- scandium chromium sulfide (Sc3CrS6) (R-3), point defect Br(S), dopant: Br, 16.7%: TASK cell spin magnetic moment 4 μB, largest on-site spin moment 3.525 μB
- lead cadmium tin sulfide (PbCdSnS3) (P3m1): DFT-r2SCAN average volume per atom 24 Å3/atom
- intermetallic La3In2, (010)-cut slab, thickness of about 7 Å, with substitution of the outermost In by Ga: v2-sregTM electronic DOS in a window of about ±0.2 eV centered on the Fermi energy 1.169 states/eV per atom
- Ge5Si3 (Amm2), neutral point defect Si(Ge) (site 3 of 4), periodic cell with 48 atoms: DFT-r2SCAN average outward movement of the atoms coordinating the defect site -0.037 angstrom, maximum displacement of a host atom from its unrelaxed position 0.038 angstrom
- intermetallic YPt2In (P2_1/m), (010) slab, 10.9 Å thick film: r2SCAN+SOC work function 4.2 eV
- BaCoSO (P2_1/m): DFT-r2SCAN largest on-site spin moment 2.271 μB [measured: BaCoSO (Cmcm): ordered moment = 2.75 μB (for Co, at 3.5 K, by neutron diffraction, on a powder)]
- NiTe (nickel monotelluride) (R3m), (11-20) slab, 5.2 Å thick film: DFT-r2SCAN surface formation energy 0.5 J m-2
- intermetallic Ru3Co (P6_3/mmc), (0001) slab, 8.3 Å thick film: WC electronic DOS in a window of about ±0.2 eV centered on the Fermi energy 1.150 states/eV per atom